Calculated properties

We ran revPBE+D3(BJ) on ZB InAs ((001) biaxial strain, ε = -3%) and found that its volume is 27.6 Å³ per atom. Experiment gives unstrained InAs (F-43m) a volume of 27.79 Å³/atom (diffraction).
We ran r²SCAN on TaW5N6 (Pm) ((001) biaxial strain, ε = -0.8%) and found that its volume is 10.3 Å³ per atom.
When ordered Ta0.25Nb0.75P (Cmmm) is calculated with PBE, the volume is 16.3 Å³ per atom.
When B6N5Sb (R32) is calculated with rev-vdW-DF2, the volume is 11.5 Å³ per atom.